DFT results

| crystal | symmetry | system | theory | remark | result | expt. |
|---|---|---|---|---|---|---|
| gallium phosphate | I4̄ | fixed AlPO₄ cell | GW (G₀W₀@PBE) | - | computed band gap 7.69 eV | unstrained GaPO4 (P3121): band gap 7.1 eV |
| PtIn₂ | Fm3̄m | - | PET-OMAD-S (machine-learned potential) | without LO-TO splitting | highest-frequency Γ mode without LO–TO splitting 137 cm⁻¹ | - |
| ordered W₀.₅Mo₀.₅S₂ | - | sheet | optB88-vdW | - | lowest zone-centre optic mode frequency (negative when imaginary) 139.4 cm⁻¹ | - |
| HfSn₂Te₃S₂Se | - | sheet, -0.5% in-plane biaxial strain | DFT-PBE | - | ⟨dNN⟩ 2.680 Å; vertical distance between the top and bottom atoms 3.591 Å; shortest Sn–neighbor distance in the first coordination shell 2.598 Å; d_max from Sn to its first coordination shell 3.064 Å | - |
| CeCoO₃ | R3̄c | - | PET-OMat-S (machine-learned potential) | - | lowest zone-centre optic mode frequency (negative when imaginary) -59.86 cm⁻¹ | - |
| ordered ScGa₀.₅Al₀.₅O₃ | Cm | - | DFT-PBEsol | - | mean radius of the first coordination shell around the scandium site 2.115 Å | - |
| Mn₂Au₃Ni₃ | P4̄m2 | fixed Mn₂Pd₃Ni₃ cell | DFT-PBE | - | ⟨dNN⟩ 2.611 Å; average nearest-neighbor distance at the 12-coordinate Au site 2.675 Å | - |
| GeSi₂N₄ | Pm | (010) in-plane biaxial strain of -2.25% | HSE06@PBE | - | computed Eg^dir 5.326 eV | - |